C4H12N14O2 (P21/c): calculated and measured properties

Volume. In the lab it is 9.15 Å³/atom (293 K, diffraction). Calculations give 8.67 Å³/atom with r2SCAN+rVV10.